Simulation summary

formula  space group  case  functional  calculated bandgap [eV]  lab value
orthorhombic AlB5N6  Amm2  -  DFT (LDA)  2.16  -
hexagonal gallium monoselenide  P6_3/mmc  in the unit cell of GaS  PBE+D4  0.76  unstrained GaSe (P63/mmc): band gap = 2.0 eV
hexagonal zirconium(III) nitride  P6_3/mmc  -  RPBE  0.00  ZrN (NaCl type, Fm-3m): band gap = 0 eV (a metal, no gap)
trigonal In3Ga2Al3N8  P3m1  -  HSE06@PBE  1.53  -
PbTaNb2O6  Amm2  -  SCAN  0.00  -
orthorhombic SiGe  Imm2  biaxially strained by -2.25% in the (100) plane, cell otherwise fixed  HSE06@PBE  0.81  Si0.5Ge0.5 (alloy, amorphous): optical gap = 1.45 eV (film, hydrogenated a-Si,Ge:H, about 50 at.% Ge, glow discharge, Tauc plot)
Sc2GaAlO6  P-6m2  +2.4% uniaxial strain along [11-20]  DFT-r2SCAN  3.81  -
Bi2BrICl4  -  nanosheet, under an in-plane biaxial strain of +1.5%  GLLB-SC  5.06  -
rhombohedral AuLi5Cl6  R3  uniaxially strained by +1.2% along [0001]  DFT-PBE  2.72  -
monoclinic GeSi2N4  P2_1/m  -  DFT-PBE  3.49  -
trigonal LaAlInN3  P3m1  in the unit cell of YAlInN3  GW (G₀W₀@PBE)  0.74  -
β-trisilicon tetranitride  -  applied [11-20]–[1-100] shear of +1.5%  HSE06@PBE  5.78  unstrained Si3N4 (amorphous): band gap = 5.0 eV (298 K)
WMoS3Se  P3m1  -  GW (G₀W₀@PBEsol)  1.19  -
trigonal InAl2Sb2As  P3m1  -  PBEsol0  1.59  -
tetragonal Mg7La  P4/mmm  biaxially strained by +2% in the (001) plane  DFT-r2SCAN  0.00  -
HgF2  Fm-3m  at 2.5 GPa  GLLB-SC  3.05  -
Ta2ReMoP4  Pmm2  -  DFT-PBEsol  0.00  -
orthorhombic MgZn3O4  Pmm2  -  HSE06@PBE  2.90  Mg0.25Zn0.75O (alloy, wurtzite, P63mc): band gap = 3.8 eV (film, 300 K, optical absorption)
FeBr3  P63/mcm  on the lattice of FeCl3  rev-vdW-DF2  0.00  -
monoclinic Y2In3AlN6  Cm  -  DFT-PBEsol  0.57  -
orthorhombic Te2MoSe9  Cmmm  -  DFT-PBE  0.00  -
trigonal Zn3S2Te  P3m1  biaxially strained by -1% in the (0001) plane  HSEsol  1.21  -
rhombohedral dibismuth tritelluride  R-3m  -  DFT-PBE  0.25  band gap = 0.15 eV (300 K)
monoclinic GaAlSe3  Cm  -  HSE06@PBE  1.36  -
cubic Al3InP4  P-43m  uniaxially strained by +1% along [001]  DFT-PBE  1.72  -
trigonal LaBiIn2O6  P-3m1  biaxially strained by -0.8% in the (0001) plane  DFT-PBEsol  1.39  -
monoclinic Ta3WC4  C2/m  ordered, space group C2/m, 46% unlike pairs  RPBE  0.00  -
trigonal SnSiC2  P3m1  ordered, space group P3m1, 38% unlike pairs  DFT-r2SCAN  1.43  -
trigonal MgZnO2  P3m1  -  PBEsol+D3  1.84  Mg0.5Zn0.5O (alloy): band gap = 4.5 eV (film, metastable solid solution)
VTi3Si2Ge2  Pm  -2.4% biaxial strain in the (010) plane  DFT-PBEsol  0.00  -
tetragonal thallium tetrafluoroaluminate  I4/mcm  biaxially strained by +1.5% in the (110) plane, cell otherwise fixed  HSE06@PBE  5.30  -
tetragonal SiGe5N8  I-4  biaxially strained by +2% in the (001) plane, cell otherwise fixed  HSE06@PBE  2.89  -